Relaxed structures from a DFT study of interstitial Si in MgAl2O4 (Fd-3m)

They can include metastable forms and reference structures, such as a clean host or a free molecule. Learned potentials proposed many of the starting structures, and made any amorphous part.

A periodic cell (Al24Mg12O48Si, atomic moments summing to 1.1 μB), relaxed in r2SCAN with forces of up to 0.24 eV/Å left:
85
Lattice="-8.0847 -4.0424 4.0424 -4.0424 4.0424 8.0847 -4.0424 8.0847 -4.0424" pbc="T T T"
Al -3.982 6.151 -2.162
O -5.914 6.211 -1.864
Mg -5.036 3.218 -0.917
O -10.095 3.94 -0.189
Al -2.06 2.045 -0.054
O -5.913 7.982 -0.091
Al -8.247 4.027 0.018
Al -6.287 6.049 0.046
O -3.969 1.938 0.137
O -8.131 5.974 0.104
O -6.434 4.067 0.167
Si -4.101 5.494 0.562
Mg -11.126 5.114 0.945
Mg -7.166 1.068 0.959
Mg -7.128 9.081 0.991
O -10.14 1.881 1.678
O -2.18 2.076 1.924
O -8.207 4.132 1.945
Al -2.02 0.047 2.037
O -3.929 0.143 1.958
Al -4.145 2.02 2.039
O -6.434 5.911 2.007
O -8.218 -0.108 2.072
Al -6.287 4.013 2.06
O -12.294 4.087 2.06
Al -8.251 6.055 2.057
O -8.291 7.999 2.089
O -6.055 2.109 2.154
O -4.278 3.883 2.193
O -10.114 6.237 2.158
Mg -5.068 7.015 2.87
Mg -5.151 -0.967 2.998
Mg -9.356 2.961 3.104
O -11.408 2.489 3.571
O -8.227 -1.897 3.874
O -9.984 -0.114 3.882
O -8.258 6.27 3.943
O -10.056 8.052 3.927
Al -8.126 0.023 3.974
Al -6.155 2.028 4.049
O -4.242 2.122 3.954
O -6.065 3.924 3.957
Al -4.162 4.056 4.048
Al -12.033 4.154 4.024
Al -8.109 8.128 3.981
O -6.21 8.171 4.006
Al -10.087 6.171 4.134
O -8.013 10.037 4.056
O -6.263 0.115 4.165
O -8.047 1.927 4.155
O -10.087 4.356 4.243
O -11.959 5.99 4.221
Mg -7.171 5.109 5.016
Mg -11.126 9.157 5.097
Mg -10.405 0.323 5.775
O -11.983 4.216 5.949
O -3.976 4.165 5.902
O -7.976 8.265 5.874
O -8.152 0.137 5.955
O -6.251 1.919 5.961
O -10.205 6.083 6.046
Al -6.082 8.106 5.966
Al -6.139 0.03 6.07
Al -8.11 2.099 6.078
Al -10.089 4.136 6.095
Al -12.108 6.117 6.081
O -14.067 6.207 6.065
O -6.002 6.187 6.129
O -12.308 8.025 6.134
O -9.962 2.202 6.216
O -8.182 3.99 6.222
Mg -5.121 3.083 7.037
Mg -9.008 -1.105 7.2
O -12.315 6.185 7.904
O -10.272 0.138 8.042
O -8.206 2.183 8.017
O -10.013 3.987 8.01
Al -14.178 6.034 7.951
Al -10.144 2.098 8.083
Al -8.107 4.086 8.105
O -12.069 1.925 8.165
O -6.196 4.202 8.222
Al -10.152 0.019 10.049
O -10.263 1.916 9.95
Al -12.181 2.043 10.055

A periodic cell (Al24Mg12O48Si, charge -1, atomic moments summing to 0.4 μB), relaxed in r2SCAN with forces of up to 0.34 eV/Å left:
85
Lattice="-8.0847 -4.0424 4.0424 -4.0424 4.0424 8.0847 -4.0424 8.0847 -4.0424" pbc="T T T"
Al -4.035 6.017 -2.013
Al -6.016 8.075 -2.006
O -5.899 6.188 -1.907
Al -2.072 1.917 -0.068
O -4.104 6.182 -0.093
O -5.896 7.997 -0.102
O -9.966 3.927 0.033
Al -7.982 4.073 -0.011
Al -5.992 6.08 0.004
O -3.901 1.819 0.117
O -6.067 4.196 0.067
O -7.893 6.017 0.069
Mg -11.195 5.147 0.945
Mg -7.014 9.064 1.068
Mg -7.121 1.11 1.228
O -7.828 4.287 1.778
O -10.289 1.859 1.883
O -2.061 1.866 1.912
O -6.078 6.018 1.89
O -3.871 0.104 1.976
Al -3.924 2.052 1.999
O -5.726 2.207 2.019
Al -5.899 4.089 1.991
Al -7.988 6.086 2.014
O -3.95 3.967 2.118
O -8.205 7.95 2.131
Al -10.119 8.018 2.064
O -8.256 -0.185 2.175
O -12.118 3.93 2.155
O -9.949 6.009 2.175
Mg -9.66 3.68 2.44
Mg -5.029 -0.995 3.049
Mg -4.992 7.027 3.117
Si -8.026 2.516 3.607
O -8.279 -1.964 3.909
O -10.174 -0.324 3.857
O -5.737 4.054 3.868
O -8.17 6.157 3.938
O -4.046 2.116 3.962
Al -3.938 4.07 4.04
O -9.985 7.917 3.96
Al -8.173 -0.117 4.107
Al -5.885 1.982 4.05
Al -12.121 4.045 4.134
Al -10.089 6.041 4.136
Al -8.079 8.046 4.058
O -7.988 9.954 4.135
O -6.2 0.014 4.216
O -12.026 5.966 4.247
O -6.175 8.156 4.154
O -10.3 4.187 4.263
O -8.886 1.475 4.626
Mg -10.878 1.093 5.003
Mg -7.146 4.835 4.967
Mg -11.067 9.056 5.109
O -8.011 8.155 5.931
O -6.215 1.831 6.015
O -3.906 4.103 6.014
O -10.2 5.953 6.039
O -7.919 -0.073 6.09
O -12.046 4.175 6.052
O -6 6.032 6.105
Al -12.109 6.057 6.141
Al -6.107 8.004 6.068
Al -14.143 8.075 6.143
Al -8.161 1.926 6.248
Al -10.134 4.03 6.195
O -14.029 6.181 6.242
O -12.227 7.98 6.23
O -8.234 3.862 6.303
O -10.136 2.187 6.454
Mg -5.07 2.981 7.073
Mg -9.017 7.03 7.132
Mg -9.13 -1.064 7.17
O -12.217 6.189 8.022
O -8.205 2.096 8.116
Al -14.137 6.014 8.118
Al -10.125 2.064 8.25
O -10.007 3.974 8.171
Al -8.106 4.011 8.179
O -6.153 4.082 8.227
O -10.169 0.107 8.297
O -11.981 1.91 8.303
O -10.229 1.881 10.125
Al -12.188 1.965 10.125

A periodic cell (Al24Mg12O48Si, charge -2), relaxed in r2SCAN with forces of up to 0.19 eV/Å left:
85
Lattice="-8.0847 -4.0424 4.0424 -4.0424 4.0424 8.0847 -4.0424 8.0847 -4.0424" pbc="T T T"
Al -4.191 5.998 -2.079
O -4.328 7.814 -2.065
Al -2.046 4.069 -1.978
O -6.11 6.045 -2.002
O -4.347 6.024 -0.215
O -6.032 7.841 -0.182
Al -6.156 5.995 -0.098
Al -2.054 2.021 -0.014
O -4.005 1.904 0.06
O -10.062 4 0.102
Al -8.158 4.075 0.121
O -6.234 4.109 0.144
O -7.964 5.946 0.129
Mg -6.808 9.259 0.893
Mg -7.051 1.011 1.057
Mg -11.196 5.183 1.328
O -2.248 1.923 1.798
O -3.995 0.132 1.894
O -6.153 5.962 1.906
O -9.812 6.443 1.912
Al -2.091 -0.039 1.983
O -10.261 1.897 1.977
Al -4.065 2.057 1.99
Al -6.042 4.103 2.024
O -7.99 4.21 1.996
Al -8.033 6.173 1.985
O -5.935 2.212 2.11
O -4.063 4.012 2.123
O -7.985 8.102 2.076
O -8.211 -0.086 2.156
Mg -5.012 -1.01 3.084
Mg -9.147 3.056 3.064
Mg -5.086 7.054 3.093
O -11.075 5.151 3.408
O -9.799 8.192 3.84
O -4.137 2.199 3.918
O -5.936 4.009 3.932
O -8.174 6.228 3.909
O -8.207 -1.872 3.976
O -9.996 -0.073 4.001
Al -8.017 0.058 4.012
O -6.103 0.234 4.049
Al -6.04 2.099 4.017
Si -12.396 6.372 3.957
Al -7.968 8.168 3.964
O -7.917 1.985 4.098
Al -12.136 3.843 4.06
Al -4.053 4.089 4.111
Al -10.029 6.397 4.086
O -6.13 8.215 4.214
O -7.95 10.002 4.176
O -10.372 3.212 4.497
Mg -11.068 1.308 4.931
Mg -11.269 8.855 4.964
Mg -7.116 5.065 5.082
O -7.854 0.222 5.82
O -6.119 2.015 5.914
O -10.108 5.858 5.92
O -7.988 8.159 5.931
Al -5.937 0.135 5.966
O -3.995 4.205 6.05
Al -8.038 2.03 6.07
Al -10.152 3.981 6.099
O -12.043 4.12 6.061
O -8.246 3.881 6.159
Al -12.206 6.061 6.211
O -5.986 6.208 6.197
Al -14.211 8.123 6.233
O -9.904 1.763 6.402
O -14.145 6.258 6.398
O -12.341 8.061 6.386
Mg -9.628 -0.373 6.531
Mg -9.134 7.098 7.075
Mg -5.043 3.032 7.157
O -8.166 2.156 8.033
O -10.027 3.892 7.982
Al -8.11 4.033 8.085
O -6.244 4.166 8.142
O -12.254 6.19 8.093
Al -10.089 1.994 8.211
Al -14.18 6.138 8.217
O -12.038 1.945 8.275
O -10.294 0.138 8.38
O -10.248 1.964 10.093
Al -12.148 2.041 10.175

A periodic cell (Al24Mg12O48Si, charge +2), relaxed in r2SCAN with forces of up to 0.20 eV/Å left:
85
Lattice="-8.0847 -4.0424 4.0424 -4.0424 4.0424 8.0847 -4.0424 8.0847 -4.0424" pbc="T T T"
Al -4.098 6.107 -2.163
O -5.964 6.193 -1.886
O -10.1 3.966 -0.158
O -5.959 7.989 -0.096
Al -2.066 2.018 -0.015
Al -8.229 4.077 -0.025
Al -6.242 6.103 -0.023
O -4.103 6.195 -0.034
O -3.943 1.87 0.135
O -6.391 4.172 0.085
O -8.104 6.001 0.088
Si -3.832 4.568 0.235
Mg -7.141 1.089 0.991
Mg -11.191 5.091 0.979
Mg -7.138 9.131 0.971
O -10.3 1.925 1.849
O -2.141 2.087 1.935
O -8.121 4.185 1.904
O -6.267 5.968 1.859
O -3.914 0.155 1.97
Al -4.092 2.02 2.014
Al -6.256 4.086 1.987
O -4.071 4.107 2.023
Al -8.201 6.092 1.987
O -8.292 -0.023 2.134
Al -2.022 0.029 2.052
O -5.975 2.219 2.103
O -10.109 6.22 2.118
O -8.276 8.007 2.062
O -12.256 3.95 2.158
Mg -5.127 -0.947 3.017
Mg -9.201 3.02 3.025
Mg -5.093 7.062 2.959
O -8.28 -1.801 3.929
O -4.19 2.24 3.886
O -5.986 4.019 3.873
O -8.247 6.211 3.874
O -10.077 8.002 3.892
Al -8.146 8.119 3.934
Al -8.103 0.097 4.004
Al -6.108 2.092 4.026
O -6.215 8.227 4.038
O -10.141 0.07 4.055
O -6.244 0.173 4.143
Al -12.102 4.039 4.1
Al -4.117 4.138 4.061
Al -10.112 6.069 4.055
O -8.03 10.043 4.058
O -8.005 1.98 4.151
O -10.211 4.165 4.179
O -11.975 5.888 4.229
Mg -7.13 5.131 5.022
Mg -11.137 9.118 5.068
O -8.033 8.217 5.772
O -6.217 1.952 5.934
O -3.979 4.216 5.92
Al -6.131 8.128 5.899
O -8.139 0.169 5.968
Mg -10.184 0.371 6.027
O -12.025 4.163 5.991
O -10.236 5.972 5.968
Al -6.128 0.035 6.052
Al -8.073 2.154 6.079
Al -10.122 4.088 6.082
Al -12.149 6.069 6.091
O -14.085 6.221 6.095
O -12.313 8.001 6.128
O -9.975 2.226 6.231
O -8.179 4.009 6.201
O -6.016 6.263 6.187
Mg -5.103 3.092 7.035
Mg -9.156 7.091 7.048
Mg -8.952 -1.144 7.25
O -8.195 2.197 8.011
O -10.003 4.009 8.026
Al -14.216 6.094 8.001
O -12.329 6.211 7.956
O -10.237 0.168 8.067
Al -10.127 2.155 8.133
Al -8.091 4.068 8.113
O -12.054 1.979 8.199
O -6.149 4.197 8.246
O -10.269 1.954 9.988
Al -10.153 0.037 10.076
Al -12.176 2.092 10.097

A periodic cell (Al24Mg12O48Si, charge +1, atomic moments summing to 0.5 μB), relaxed in r2SCAN with forces of up to 0.28 eV/Å left:
85
Lattice="-8.0847 -4.0424 4.0424 -4.0424 4.0424 8.0847 -4.0424 8.0847 -4.0424" pbc="T T T"
Al -4.076 5.959 -1.998
Al -6.019 8.046 -1.99
O -5.937 6.144 -1.861
O -4.147 6.14 -0.07
O -5.923 7.934 -0.072
Al -2.035 1.953 -0.043
Al -6.042 6.025 0.046
O -3.875 1.836 0.138
O -9.988 3.884 0.092
Al -8.034 3.963 0.051
O -6.141 4.113 0.183
O -7.97 5.866 0.204
Mg -11.269 5.152 0.883
Mg -7.027 1.042 1.132
Mg -7.012 9.053 1.083
O -10.273 1.842 1.907
O -2.015 1.847 1.922
O -3.859 0.081 1.99
Al -3.877 2.019 2.024
O -8.024 3.966 2.044
Al -5.774 4.055 2.029
O -6.166 5.906 1.956
O -8.231 -0.098 2.144
O -5.72 2.162 2.083
O -3.913 3.95 2.124
O -10.013 5.998 2.149
Al -8.063 6.051 2.076
O -8.249 7.933 2.108
O -12.109 3.889 2.165
Mg -10.012 3.704 2.324
Mg -5.008 -1.014 3.113
Mg -5.014 7 3.114
Si -7.917 2.951 3.639
O -8.252 -1.874 3.882
O -10.12 -0.265 3.886
O -5.68 4.07 3.906
O -8.215 6.158 3.944
O -10.04 7.927 3.912
Al -8.211 -0.018 4.035
Al -5.828 2.019 4.02
O -4 2.126 3.967
O -6.236 0.143 4.14
Al -3.874 4.073 4.069
Al -10.124 6.041 4.123
Al -8.116 8.048 4.053
O -6.207 8.133 4.145
Al -12.146 4.005 4.159
O -10.256 4.137 4.215
O -12.033 5.926 4.233
O -8.014 9.94 4.152
O -8.817 1.737 4.305
Mg -10.887 1.104 4.995
Mg -7.071 4.972 5.042
Mg -11.097 9.037 5.12
O -6.229 1.902 5.914
O -8.028 8.13 5.948
O -7.992 0.069 5.971
O -12.023 4.129 6.041
O -3.871 4.133 6.027
O -10.212 5.933 6.021
Al -6.108 -0.016 6.059
Al -12.119 6.03 6.143
O -5.95 6.104 6.125
Al -6.099 8.018 6.065
Al -8.155 1.977 6.203
Al -10.1 4.023 6.181
Al -14.121 8.072 6.151
O -8.191 3.899 6.282
O -14.029 6.167 6.253
O -12.224 7.95 6.276
O -10.034 2.15 6.387
Mg -9.087 -1.035 7.139
Mg -5.063 2.989 7.053
Mg -9.049 7.011 7.152
O -12.227 6.128 8.043
O -8.156 2.103 8.081
O -9.954 3.95 8.112
Al -14.16 5.97 8.112
Al -10.064 2.05 8.226
Al -8.056 4.009 8.172
O -6.115 4.098 8.235
O -10.116 0.114 8.303
O -11.926 1.926 8.282
O -10.187 1.892 10.127
Al -12.132 2.017 10.113

A periodic cell (Al24Mg12O48Si, charge +4), relaxed in r2SCAN with forces of up to 0.15 eV/Å left:
85
Lattice="-8.0847 -4.0424 4.0424 -4.0424 4.0424 8.0847 -4.0424 8.0847 -4.0424" pbc="T T T"
Al -4.072 6.059 -2.115
O -5.985 6.155 -1.998
O -9.979 3.939 -0.178
O -4.169 6.154 -0.206
O -5.977 7.961 -0.199
Al -8.091 4.026 -0.086
Al -6.046 6.086 -0.097
Al -2.084 2.012 -0.018
O -4.002 1.903 0.052
O -6.202 4.166 0.069
O -7.994 5.973 0.133
Mg -11.151 5.047 0.927
Mg -7.059 9.069 0.956
Mg -6.938 1.118 1.159
O -10.229 1.871 1.772
Al -2.05 -0.011 1.948
O -4.005 0.126 1.861
O -2.18 1.903 1.86
Al -6.056 4.048 1.933
O -8.006 4.233 1.855
Si -8.117 6.046 1.893
O -6.263 5.989 1.912
O -8.232 -0.108 1.979
Al -4.048 2.036 2
O -12.258 3.913 2.028
O -8.194 7.848 2.018
O -4.179 3.943 2.098
O -9.883 6.097 2.054
O -5.962 2.24 2.211
Mg -9.132 3.002 2.929
Mg -5.074 -1.048 2.962
Al -5.944 6.176 3.7
O -8.269 -1.918 3.842
O -10.042 -0.138 3.835
O -7.958 6.129 3.761
O -9.972 7.9 3.829
O -4.214 2.155 3.941
Al -12.159 4.024 3.946
O -5.989 4.251 3.876
Al -8.118 8.099 3.947
Al -8.132 -0.013 3.982
Al -6.086 1.947 4.042
Al -4.047 4.015 3.994
O -12.029 5.961 4.024
Al -10.175 6.026 3.957
O -6.129 8.011 4.005
O -7.962 9.948 4.016
O -6.214 0.067 4.079
O -7.993 1.914 4.094
O -10.2 4.149 4.051
Mg -11.162 1.007 4.993
Mg -11.112 9.059 4.957
Mg -7.306 4.89 5.202
O -12.014 4.189 5.819
O -10.184 5.952 5.831
O -7.99 8.172 5.823
O -7.989 0.066 5.89
O -6.205 1.895 5.906
Al -10.144 4.004 5.938
O -3.974 4.175 5.88
Al -12.131 6.095 5.907
O -6.01 6.172 5.901
Al -6.095 -0.025 5.981
Al -8.143 1.958 6.036
Al -6.117 8.092 6.024
O -10.046 2.092 6.13
O -14.035 6.184 6.103
O -12.233 7.968 6.122
O -8.327 3.833 6.227
Mg -9.158 -1.007 7.004
Mg -5.078 3.041 7.016
Mg -9.124 7.098 6.997
Mg -12.266 3.944 7.666
O -10.202 3.917 7.931
O -12.231 6.046 7.922
Al -10.107 1.991 8.017
O -8.25 2.108 7.957
Al -14.184 6.119 7.985
O -10.275 0.13 8.129
O -12.206 1.993 8.082
Al -8.142 4.019 8.077
O -6.232 4.163 8.112
O -10.278 1.917 9.908
Al -10.132 0.005 10.033
Al -12.149 2.001 10.08

A periodic cell (Al52Mg26O104Si, charge +4), relaxed in r2SCAN:
183
Lattice="12.1271 4.0424 0 4.0424 0 12.1271 0 -12.1271 4.0424" pbc="T T T"
Al 6.046 1.989 0.048
Mg 9.088 1.007 0.981
O 1.895 -2.135 1.92
O 9.996 -2.124 1.901
O 4.176 0.12 1.921
O 12.214 0.119 1.907
Al 2.006 -4.053 2.019
Al 8.102 -2.008 2.01
Al 6.077 0.01 2.035
Al 12.137 2.022 2.003
O 3.935 -4.182 2.102
O 6.2 -1.89 2.129
O 10.192 2.165 2.113
O 8.002 -0.085 2.156
Mg 7.09 -5.057 3.006
Mg 3.04 -1.009 3.003
Mg 11.115 -1.009 3.025
O 6.158 -8.252 3.9
O 3.935 -5.974 3.907
O 12.007 -5.967 3.926
O 2.116 -4.168 3.919
O 10.213 -4.162 3.919
Al 10.131 2.015 3.93
O 12.001 2.137 3.931
Al 8.087 -8.091 4.037
Al 2.016 -6.072 4.032
Al 10.097 -6.065 4.018
Al 4.027 -4.058 4.015
Al 12.127 -4.047 4.034
Al 6.052 -2.045 3.997
O 7.996 -1.893 3.951
O 6.204 -0.099 3.968
Al 8.089 -0.013 4.045
O 1.907 -7.977 4.147
O 9.988 -7.985 4.134
O 8.18 -6.188 4.138
O 5.941 -3.956 4.099
O 4.139 -2.146 4.106
O 1.955 0.126 4.132
O 4.172 -10.214 4.156
O 12.216 -2.129 4.159
O 10.023 0.161 4.213
O 8.263 1.918 4.221
Mg 5.044 -7.093 5.033
Mg 9.122 -3.03 5.041
Mg 1.005 -11.1 5.074
Mg 5.063 1.034 5.057
Mg 13.135 1.015 5.056
O 4.125 -3.951 5.918
O 5.894 -2.193 5.865
O 5.974 -10.216 5.972
Al 10.102 -8.064 6.019
O 8.199 -7.982 5.959
O 1.9 -6.169 5.961
O 9.975 -6.182 5.957
Al 8.058 -6.043 6.018
Al 6.027 -4.072 6.006
O 12.224 -3.917 5.96
Al 4.024 -2.044 6.008
Al 2.051 0.011 6.048
Al 4.051 -10.097 6.073
Al 2.031 -8.08 6.061
O 6.153 -5.953 6.139
O 7.956 -4.108 6.149
Al 12.143 -2.025 6.055
Al 10.151 -0.006 6.056
O 8.232 0.123 6.068
Al 8.087 2.02 6.066
O 2.145 -9.984 6.174
O 3.947 -8.189 6.178
O 11.982 -8.176 6.195
O 2.138 -1.904 6.168
O 10.192 -1.869 6.245
O 3.973 -0.115 6.176
O 12.009 -0.112 6.208
O 10.045 1.944 6.288
Mg 6.959 -1.134 6.899
Mg 11.129 -5.074 7.048
Mg 7.093 -9.11 7.087
Mg 3.036 -5.056 7.067
O 7.909 -5.889 7.9
O 6.153 -4.111 7.94
O 3.96 -9.976 7.981
O 2.144 -8.178 7.976
Al 8.03 -4.023 8.045
O 3.978 -1.902 7.95
O 11.963 -1.877 8.012
O 10.185 0.208 8.034
Al 14.224 2.047 8.049
Al 2.055 -10.085 8.073
Al 4.054 -8.079 8.083
Al 12.208 -8.065 8.055
Al 6.033 -6.042 8.057
Al 10.123 -2.145 8.097
Al 4.038 -0.014 8.069
Al 12.177 -0.013 8.098
O 10.217 -8.218 8.166
O 6 -7.973 8.214
O 4.165 -6.169 8.2
O 12.261 -6.156 8.18
O 9.956 -3.974 8.18
O 8.213 -1.97 8.196
O 6.152 0.133 8.197
O 14.023 0.17 8.156
O 11.969 1.921 8.192
Si 10.218 2.016 8.194
Mg 8.283 0.203 8.514
Mg 8.925 -6.957 8.98
Mg 5.054 -3.032 9.106
Mg 13.144 -3.03 9.091
O 14.023 1.944 9.927
O 4.192 -7.975 10.009
O 12.324 -7.931 9.96
O 5.996 -6.175 9.999
O 14.083 -6.15 9.985
O 8.186 -3.937 9.96
O 9.986 -2.137 9.972
O 4.18 0.093 9.957
O 12.264 0.121 9.981
O 10.219 2.114 9.952
Al 6.074 -8.066 10.101
Al 4.051 -6.058 10.108
Al 12.211 -6.029 10.081
Al 10.097 -4.036 10.09
Al 14.164 -0.001 10.099
Al 12.171 2.024 10.129
O 8.093 -8.211 10.249
O 10.217 -6.119 10.233
O 11.98 -4.162 10.181
O 3.928 -4.146 10.203
Al 8.065 -2.052 10.191
O 6.167 -1.926 10.239
O 14.264 -1.902 10.191
Al 6.041 -0.015 10.191
O 6.242 -9.999 10.276
Mg 10.54 -8.292 10.306
O 7.946 -0.151 10.302
Mg 3.043 -9.075 11.116
Mg 7.08 -5.043 11.144
Mg 11.105 -0.985 11.089
Mg 15.165 3.034 11.094
O 6.234 -8.236 12.035
O 14.271 -8.203 12.004
O 3.934 -5.953 12.005
O 12.006 -5.935 11.997
O 10.196 -4.121 11.975
O 14.259 -0.094 11.996
O 11.976 2.107 11.979
O 8.28 -10.032 12.07
Al 10.132 -5.936 12.14
Al 4.038 -4.04 12.124
Al 12.146 -4.006 12.112
Al 14.15 -2.007 12.113
O 7.969 -1.934 12.058
O 6.156 -0.117 12.061
O 4.157 -10.246 12.216
Al 5.979 -10.093 12.155
O 10.053 -8.307 12.206
Al 8.079 -8.077 12.167
O 8.273 -6.219 12.204
O 5.943 -3.937 12.243
O 14.034 -3.921 12.215
O 4.139 -2.123 12.235
O 12.235 -2.111 12.213
Al 6.052 -2.031 12.153
Al 8.089 0 12.156
O 10.009 0.117 12.242
Mg 5.042 -7.078 13.132
Mg 13.121 -7.09 13.106
Mg 9.104 -3.016 13.172
O 5.957 -10.221 14.029
O 8.232 -7.977 14.023
O 10.04 -6.216 13.973
O 12.229 -3.921 14.014
Al 14.146 -4.042 14.132
Al 4.026 -10.111 14.157
O 3.929 -8.211 14.24
Al 10.128 -8.074 14.183
Al 8.077 -6.07 14.152
O 6.177 -5.971 14.234
O 14.251 -5.967 14.235
O 12.016 -8.203 14.261
Mg 7.093 -9.106 15.156

A periodic cell (Al52Mg26O104Si, charge +4), relaxed in r2SCAN:
183
Lattice="12.1271 4.0424 0 4.0424 0 12.1271 0 -12.1271 4.0424" pbc="T T T"
Mg 9.097 1.007 1.053
O 9.983 -2.153 1.923
O 1.929 -2.131 1.912
O 4.147 0.092 1.887
O 12.251 0.113 1.918
Al 2.024 -4.046 2.027
Al 8.079 -2.039 2.02
Al 6.062 -0.008 2.009
Al 12.133 2.03 2.027
O 3.937 -4.121 2.141
O 6.141 -1.92 2.141
O 7.958 -0.13 2.128
O 10.238 2.149 2.122
Mg 7.071 -5.035 3.042
Mg 3.032 -0.996 3.03
Mg 11.124 -1.032 3.012
O 12.042 -5.965 3.925
O 10.232 -4.153 3.938
O 2.145 -4.138 3.944
O 7.965 -1.921 3.94
O 6.169 -0.117 3.925
O 12.038 2.134 3.934
O 6.199 -8.155 3.974
O 3.95 -5.929 3.954
Al 4.026 -4.05 4.021
Al 12.139 -4.042 4.047
Al 6.098 -1.987 4.026
Al 8.091 -0.003 4.023
Al 10.125 2.036 4.013
O 4.154 -10.225 4.126
Al 6.094 -10.071 4.088
Al 8.103 -8.052 4.071
Al 2.028 -6.065 4.05
Al 10.116 -6.047 4.055
O 10.02 0.119 4.11
O 8.208 1.924 4.11
O 1.921 -7.971 4.159
O 10.004 -7.941 4.177
O 8.19 -6.139 4.178
O 5.928 -3.889 4.178
O 12.25 -2.12 4.157
O 1.929 0.087 4.178
O 4.131 -2.088 4.265
Mg 13.139 1.006 5.048
Mg 1.028 -11.122 5.054
Mg 5.042 -7.078 5.074
Mg 9.108 -3.019 5.059
Mg 5.086 0.993 5.065
O 8.233 0.142 5.889
O 10.016 1.927 5.923
O 5.946 -10.23 5.952
O 8.193 -7.937 5.982
O 1.923 -6.164 5.963
O 9.993 -6.148 5.98
Al 6.063 -4.073 6.022
O 12.249 -3.921 5.969
O 4.127 -3.827 5.99
O 5.874 -2.083 6.02
Si 4.024 -2.033 6.023
Al 10.148 0.024 5.974
Al 4.04 -10.117 6.069
Al 2.029 -8.092 6.07
Al 10.121 -8.064 6.076
Al 8.095 -6.053 6.064
Al 12.151 -2.018 6.054
O 2.143 -10.009 6.18
O 3.942 -8.207 6.193
O 12.04 -8.191 6.176
O 6.117 -5.907 6.235
O 7.946 -4.135 6.179
O 2.26 -1.983 6.211
O 10.236 -1.884 6.176
O 3.962 -0.233 6.158
O 12.018 -0.079 6.21
Mg 7.075 -9.105 7.046
Mg 3.024 -5.063 7.09
Mg 11.145 -5.057 7.083
Mg 7.989 -0.09 7.726
Al 6.211 -1.908 7.794
O 4.2 -1.948 7.901
O 3.941 -10.025 7.993
O 2.141 -8.207 7.987
O 10.23 -8.182 7.976
O 7.905 -5.914 7.999
O 6.163 -3.824 7.954
O 12.017 -1.871 7.991
O 10.075 -0.088 7.983
O 14.305 3.862 7.975
Al 2.035 -10.118 8.092
Al 4.035 -8.121 8.096
Al 12.136 -8.088 8.084
Al 6.041 -6.17 8.102
Al 8.106 -4.064 8.067
O 8.039 -2.039 8.11
Al 10.167 -2.026 8.055
O 6.029 -0.078 8.119
Al 4.032 0.012 8.081
Al 12.126 0.016 8.1
Al 14.079 1.997 8.123
O 5.96 -8.011 8.208
O 4.163 -6.163 8.217
O 12.258 -6.183 8.213
O 9.967 -3.892 8.155
O 14.058 0.125 8.223
O 12.226 1.918 8.202
Mg 9.086 -7.076 9.079
Mg 13.132 -3.051 9.09
Mg 4.876 -3.209 9.319
Mg 9.251 1.163 9.311
O 8.178 -3.905 9.948
O 9.966 -2.112 9.937
Al 8.115 -10.073 10.016
O 4.17 -7.993 10.012
O 12.268 -8.004 10.013
O 5.95 -6.16 9.991
O 14.066 -6.202 10.023
O 6.167 -1.915 9.986
O 4.174 0.076 9.952
O 12.209 0.135 9.999
O 14.081 1.906 9.999
Al 6.074 -8.09 10.116
Al 14.141 -8.076 10.097
Al 12.127 -6.071 10.107
Al 10.113 -4.054 10.096
Al 8.103 -2.036 10.118
O 7.976 -0.109 10.096
Al 6.05 0.006 10.126
O 6.198 -10.002 10.23
O 7.992 -8.21 10.239
Al 4.004 -6.123 10.152
O 10.203 -5.956 10.197
O 12.002 -4.159 10.199
O 14.217 -1.951 10.241
Al 14.094 -0.048 10.162
Al 12.17 2.066 10.167
O 3.832 -4.259 10.316
O 10.311 2.228 10.306
Mg 3.029 -9.089 11.13
Mg 11.1 -9.082 11.11
Mg 7.098 -5.061 11.117
Mg 11.123 -1.036 11.12
Mg 15.151 3.062 11.156
O 7.994 -10.148 12.027
O 6.213 -8.201 12.033
O 12.009 -5.964 12.005
O 10.199 -4.147 11.989
O 7.944 -1.911 11.96
O 6.177 -0.146 11.968
Al 6.066 -10.044 12.108
Al 8.117 -8.067 12.144
Al 10.107 -6.058 12.122
O 3.916 -5.998 12.057
Al 12.12 -4.053 12.129
O 14.22 -0.138 12.059
Al 8.099 0.012 12.124
O 12.058 2.159 12.063
O 4.199 -10.27 12.187
O 8.203 -6.172 12.243
Al 4.008 -4.084 12.183
O 14.026 -3.958 12.249
O 5.954 -3.929 12.209
O 12.218 -2.154 12.244
O 4.17 -2.142 12.21
Al 14.127 -2.053 12.154
Al 6.054 -2.041 12.174
O 9.99 0.11 12.203
O 10 -7.984 12.258
Mg 13.151 -7.065 13.123
Mg 9.092 -3.029 13.114
Mg 5.073 -7.074 13.163
O 5.971 -10.258 13.982
O 8.211 -7.987 14.043
O 9.997 -6.153 14.044
O 12.227 -3.944 14.04
Al 4.039 -10.105 14.157
Al 10.145 -8.028 14.188
Al 8.095 -6.057 14.153
O 14.281 -5.968 14.249
Al 14.146 -4.052 14.155
O 3.954 -8.216 14.251
O 12.066 -8.159 14.283
O 6.196 -5.944 14.268
Mg 7.061 -9.09 15.158
